First-principles data

lanthanum orthovanadate [I4_1/a]
functional: MACE-MPA-0 (machine-learned potential)
volume: 13.8 Å³/atom
expt.: LaVO4 (P21/c): volume 13.91 Å³/atom (diffraction)

RuPS [P21/c]
functional: SevenNet-l3i5 (machine-learned potential)
volume: 15.2 Å³/atom

Cd4HgS2Se3 [Cm]
functional: Stillinger-Weber (force field)
volume: 26.6 Å³/atom

Y3C [Immm]
functional: PET-OMat-S (machine-learned potential)
volume: 25.5 Å³/atom

Ba2ZnNAs [P2_1/m]
functional: hybrid DFT (HSE06)
volume: 26.2 Å³/atom

Cs4Mg2Cd2Sb3As [Fmm2]
functional: DFT-LDA
volume: 32.4 Å³/atom

Sr2In3GaO8 [R-3m]
functional: DFT (PBEsol)
volume: 14.4 Å³/atom

Y4PoTe3 [Pm-3m]
functional: DFT (r2SCAN)
volume: 29.9 Å³/atom

Pu2Rh2In [P4/mbm]
functional: PET-OMat-S (machine-learned potential)
volume: 21.1 Å³/atom

Nb10AgAu [C2/m]
functional: DFT (r2SCAN)
volume: 17.8 Å³/atom

LiCd2GaTe4 [I-42m]
functional: hybrid DFT (HSE06)
volume: 32.7 Å³/atom

ZrPd8 [Immm]
functional: DFT (PBEsol)
volume: 15.0 Å³/atom

Ru3Co3CuNi [Pmm2]
functional: PET-OMat-S (machine-learned potential)
volume: 12.2 Å³/atom

Cu4In4Te3SeS4 [P1]
functional: vdW-DF2
volume: 28.1 Å³/atom

Ta3NbMo2 [P4/mmm]
functional: PET-OMat-S (machine-learned potential)
volume: 17.3 Å³/atom

Cs3InBr4 [I4/mmm]
functional: DFT (r2SCAN)
volume: 45.8 Å³/atom